| Compound | Symmetry | System | Functional | Volume per atom [Å³/atom] | experimental value |
|---|---|---|---|---|---|
| dipotassium disilicate | No. 88 | biaxially strained by +1% in the (110) plane | PET-OMAD-S (machine-learned potential) | 16.6 | unstrained K2Si2O5 (Cc): volume = 15.15 Å³/atom (150 K, diffraction) |